DFT results

InGa2P3 (Imm2), (100)-oriented surface, d_slab = 7.9 Å by GGA-PBE => ionization potential 5.3 eV
ordered Ge0.5Si4.5C (P3m1), Si-site As (site 2 of 9), doped with 11.1% arsenic by GFN1-xTB (tight binding) => average DOS within approximately ±0.4 eV of the Fermi level 0.245 states/eV per atom
TiTaNbC3 (I4mm), (110) surface, 6.7 Å film by LDA => work function Φ 3.8 eV
Ni2GeSi (Pmc21), (010) surface, 11.3 Å film by revPBE => average DOS within approximately ±0.2 eV of the Fermi level 0.489 states/eV per atom
ordered InP0.5As0.5 (P3m1) by PET-OMat-S (machine-learned potential) => average volume per atom 28 Å³/atom
VWO5 (Pmma) by GGA-PBE => formation energy -2.1 eV atom⁻¹
W2MoS3Se3 (Cm), free-standing 2D crystal, 2 layers thick by PBE+D3(BJ) => calculated minimum direct band gap 1.565 eV
ordered Si0.5Ge0.5 (P1), neutral Si monovacancy (site 3 of 6), in the silicon-rich limit, using a cell of 24 atoms by r²SCAN (remark: doubtful: it includes the strain energy of another functional's geometry) => defect formation enthalpy ΔHf 3.0 eV
ScIn2AlO6 (R3), Sc-site Pb, 1 in every 4 substituted by GGA-PBE (remark: doubtful) => total magnetic moment per cell 0.924 Bohr magnetons
CaF2 (Pnma) by GGA-PBE (remark: doubtful: it includes the strain energy of another functional's geometry) => formation energy -3.9 eV atom⁻¹ [measured: CaF2 (fluorite, Fm-3m): formation enthalpy = -1215 kJ/mol (298.15 K)]
CuAl3 (C2/m), (010) surface, 6.9 Å film by GGA-PBEsol => average nearest-neighbour interatomic distance 2.616 angstrom, geometric slab thickness excluding atomic radii 5.650 angstrom, shortest interatomic distance d_min 2.497 angstrom
ordered Cd0.5Zn0.5Se (Pmc2_1) by r²SCAN => a 4.139 angstrom, b 7.259 angstrom, c lattice constant 6.835 angstrom, theoretical density 5.429 g/cc, average nearest-neighbour interatomic distance 2.505 angstrom, shortest interatomic distance d_min 2.451 angstrom
ZnTe (F-43m), (110)-oriented surface, d_slab = 8.7 Å by GGA-PBEsol => electron affinity (EA) 3.6 eV [measured: ZnTe (F-43m): electron affinity = 3.5 eV (approximate value)]
BAs (P6_3/mmc), free-standing 2D crystal, 5 layers thick by rev-vdW-DF2 => average nearest-neighbour interatomic distance 1.956 angstrom, vertical distance between the top and bottom atoms 14.64 angstrom, average interlayer spacing 3.657 angstrom
Ba2GeSi, (010) film, about 8 Å thick (on the ordered crystal's own axes), with As for the outermost Si by GGA-PBEsol => work function Φ 3.2 eV
ordered Sn0.1Si0.4Ge0.5 (Cm) by HSEsol => calculated largest energy gap near the Fermi level 0.871 eV, calculated electronic gap between occupied and empty levels 0.871 eV
AlFeCo2 (P4/mmm) by r²SCAN => average DOS within approximately ±0.4 eV of the Fermi level 0.293 states/eV per atom, near-EF spin polarization 24.62 %, largest on-site spin moment 2.922 Bohr magnetons [measured: CoFe0.5Al0.5 (Pm-3m): ordered moment = 2.68 μB (film, 10 nm, for Fe, 300 K, XMCD sum rules)]
TiAu2 (I4/mmm), (001) surface, 16.9 Å film by AM05 => work function Φ 5.0 eV
Na2AuSn (F-43m), neutral Au monovacancy, 32-atom cell, μi = μi(pure element) by r²SCAN (remark: doubtful: it includes the strain energy of another functional's geometry) => defect formation enthalpy ΔHf 1.7 eV
HfPt2Se6 (C2/m), free-standing 2D crystal, 1-layer by PBE+D3(BJ) => average nearest-neighbour interatomic distance 2.543 angstrom, vertical distance between the top and bottom atoms 3.226 angstrom, a 3.721 angstrom, b 18.45 angstrom
MnZnBr4 (P2/m) by rev-vdW-DF2 => a 6.201 angstrom, b 3.789 angstrom, c lattice constant 6.594 angstrom, theoretical density 4.715 g/cc, average nearest-neighbour interatomic distance 2.648 angstrom, lattice angle β of the conventional cell 90.03 deg
Cd2Zn3S3Te2 (R3m) by HSE => calculated largest energy gap near the Fermi level 1.397 eV, calculated electronic gap between occupied and empty levels 1.397 eV
Ga3PO7 (R3m), neutral Ga monovacancy, 33-atom cell, μi = μi(pure element) by GGA-PBE => defect formation enthalpy ΔHf 9.5 eV
B6P (R-3m), neutral B monovacancy (next to 6 B), in the phosphorus-rich limit, using a cell of 28 atoms by PET-OMat-S (machine-learned potential) => defect formation enthalpy ΔHf 4.0 eV
SnGeSi2O8 (Cmm2), neutral Si monovacancy (site 2 of 2), supercell of 24 atoms by r²SCAN => total magnetic moment per cell 4 Bohr magnetons, largest on-site spin moment 0.544 Bohr magnetons
InGaAl2O6 (Cm) by GGA-PBEsol => calculated largest energy gap near the Fermi level 2.130 eV, calculated electronic gap between occupied and empty levels 2.130 eV
hcp Cu, (0001)-oriented surface, d_slab = 12.3 Å by optB88-vdW => average DOS within approximately ±0.2 eV of the Fermi level 0.338 states/eV per atom
B20 MnSi (P2_13), (001)-oriented surface, d_slab = 9.0 Å by GGA-PBEsol => average DOS within approximately ±0.2 eV of the Fermi level 0.567 states/eV per atom, near-EF spin polarization -35.52 %, largest on-site spin moment 2.565 Bohr magnetons
GaAl2As3, (010) film, about 12 Å thick ({110} on the underlying cubic axes), with P for the outermost As by HSE06@PBE => ionization potential 5.7 eV
Ga6P3Sb2As (P1), neutral Sb monovacancy, 48-atom cell, μi = μi(pure element) by r2SCAN+D3(BJ) (remark: doubtful: it includes the strain energy of another functional's geometry) => defect formation enthalpy ΔHf 2.8 eV
Al2InGa3N6 (C2/m) by GGA-PBE => average nearest-neighbor distance around In (CN = 6) 2.239 angstrom, average nearest-neighbor distance around Al (CN = 6) 2.098 angstrom
CsCl-type RuSi (Pm-3m), (110) surface, 8.3 Å film by PET-OMat-S (machine-learned potential) => surface energy per unit area 1.6 J/m2